First-principles data

With rSCAN, we obtain for omega-Ti (-2.4% strain applied along the [1-100] axis) a mean magnitude of the group velocity on the Fermi surface of 2.332 10⁵ m/s.
Calculations on ScRhAu₂ [P4/mmm, tetragonal] (-1.5% strain applied along the [110] axis) with DFT (r2SCAN) yield a softest optical mode frequency at q = 0 (negative if unstable) of 93.31 cm^-1.
Calculations on Ga₃Al₂Bi₂Sb₃ [C2, monoclinic] with DFT (r2SCAN) yield a calculated electronic band gap of 0.25 eV.
Calculations on FeCo₃Pt₂ [P2/m, monoclinic] with PET-OMat-S (machine-learned potential) yield a ΔH_f of -0.07 eV atom⁻¹.
With DFT (r2SCAN), we obtain for SrO₂ [Cmcm, orthorhombic] (+0.75% strain applied along the [001] axis) a cell volume per atom of 17.4 Å³/atom. As measured, unstrained SrO2 (I4/mmm) has a volume of 13.76 Å³/atom (diffraction).
Calculations on Ir₂Si [Fm-3m, cubic] with DFT (PBEsol) yield a unit-cell parameter a of 5.595 Å, a mass per unit volume of 15.65 g cm⁻³ and an average distance from each atom to its closest neighbor of 2.423 Å. In the lab, Ir2Si (Pnma) shows a density of 17.066 g/cm³ (X-ray).
With PET-OMat-S (machine-learned potential), we obtain for HfMo₂N [Cmmm, orthorhombic] a softest optical mode frequency at q = 0 (negative if unstable) of 90.23 cm^-1.
Calculations on SrRu2Ga3 [P6/mmm] with DFT (r2SCAN) (remark: doubtful: two programs disagree under PBEsol) yield a basal-plane ρλ of 26.88 10⁻¹⁶ Ω m².
With DFT (PBEsol), we obtain for BeCd₄S₅ [I-4, tetragonal] (2 GPa) a calculated minimum direct energy gap of 1.592 eV.
With MACE-MPA-0 (machine-learned potential), we obtain for TiVGaAl [Pmmm, orthorhombic] a bulk elastic modulus of 135 GPa.
Calculations on TaNiAl₂ [P4/mmm, tetragonal] with DFT (PBEsol) (remark: without LO-TO splitting) yield a top zone-centre optical mode of 354 cm^-1.
Calculations on Co₃Al₂Ge₂ [Immm, orthorhombic] ((100) in-plane biaxial strain of +1%) with hybrid DFT (HSE06) yield a cell volume per atom of 12.7 Å³/atom.
With DFT (PBEsol), we obtain for PbTaF₆ [R-3, rhombohedral] a mass per unit volume of 5.409 g cm⁻³, an average distance from each atom to its closest neighbor of 2.008 Å, a unit-cell parameter a of 6.998 Å, a cell parameter along the c axis of 10.91 Å and an average distance from the Ta site to its 6 nearest neighbors of 1.924 Å.
With SevenNet-l3i5 (machine-learned potential), we obtain for ScTiZr₆Cu₄ [I4mm, tetragonal] (+2.4% (001) biaxial strain, out-of-plane dimension fixed) (remark: without LO-TO splitting) a top zone-centre optical mode of 184 cm^-1.
Calculations on SiP [P-3m1] with MGGAC yield a calculated minimum direct energy gap of 2.623 eV. Measurements on SiP (Cmc21) find a band gap of 1.71 eV.
Calculations on FrLuTe₂ [P6₃/mmc, hexagonal] with HISS (remark: without LO-TO splitting) yield a top zone-centre optical mode of 159 cm^-1.
With DFT (r2SCAN), we obtain for CoAu2In2 [P3m1] a softest optical mode frequency at q = 0 (negative if unstable) of 68.63 cm^-1.
Calculations on InGa₃AsBi₃ [R3m, rhombohedral] with HSE12 yield a cell volume per atom of 30.9 Å³/atom.
With DD-r2SCANH, we obtain for Mg2CdZn3O6 [P3m1] (+1.6% biaxial strain in the (10-10) plane, other dimensions held) a calculated electronic band gap of 3.76 eV.
Calculations on FeCu2Ga4 [I4/mmm] (-3% biaxial strain in the (100) plane) with DFT (r2SCAN) (remark: without LO-TO splitting) yield a top zone-centre optical mode of 333 cm^-1.
With hybrid DFT (HSE06), we obtain for ScIrGa2 [Cmcm] (at 6 GPa) a softest optical mode frequency at q = 0 (negative if unstable) of 67.42 cm^-1.
Calculations on Sc₃ZrSn₂ [P-4m2, tetragonal] with PET-MAD-S 1.6 (machine-learned potential) yield an elastic constant C44 of 47.55 GPa, a Poisson's ratio (Voigt–Reuss–Hill average) of 0.245, a polycrystalline longitudinal sound velocity of 4.909 km/s, a transverse wave speed c_T in a polycrystalline solid of 2.852 km/s and a θ_D from elastic constants of 326.2 K.
With HSE12s, we obtain for Ga2AlNAs2 [I-4m2] (at 5 GPa) a calculated minimum direct energy gap of 0.867 eV.
With MS2, we obtain for LaAu₂In₂ [I4/mmm, tetragonal] an average DOS within approximately ±0.2 eV of the Fermi level of 0.528 states/eV per atom.
Calculations on In₄AlSb₅ [I-4, tetragonal] with hybrid DFT (HSE06) yield a calculated minimum direct energy gap of 0.651 eV.
With DFT (LDA), we obtain for NiAs-type NbS ([1-100] axis strained by +2%, remaining dimensions unchanged) (remark: without LO-TO splitting) a top zone-centre optical mode of 393 cm^-1.
With hybrid DFT (HSE06), we obtain for In3GaS4Te2 [Cm] a cell volume per atom of 30.0 Å³/atom.
Calculations on SrBaNH [R3m, rhombohedral] with DFT (PBEsol) yield a ΔH_f of -0.65 eV atom⁻¹.
Calculations on Li₂MgZnH₆ [R3, rhombohedral] (3 GPa) with N12 yield a softest optical mode frequency at q = 0 (negative if unstable) of 156.3 cm^-1, a mean electronic dielectric constant ε_∞ of 4.777, a long-wavelength index of refraction (isotropic average) of 2.186 and a birefringence (n_e − n_o) of 0.029.
With PET-OMat-S (machine-learned potential), we obtain for BaSr₂CaSeS₃ [Pm, monoclinic] a bulk elastic modulus of 46 GPa.
With PBEsol+SOC, we obtain for Rh₂Co₃Ni [C2/m, monoclinic] (+2% strain applied along the [001] axis) an average DOS within approximately ±0.2 eV of the Fermi level of 1.397 states/eV per atom, a maximum local spin moment of 1.820 μB and a largest orbital moment magnitude on any atom of 0.083 μB.
With DFT (r2SCAN), we obtain for ScSbO₄ [Cmmm, orthorhombic] (+1.6% strain applied along the [010] axis) (remark: without LO-TO splitting) a top zone-centre optical mode of 773 cm^-1.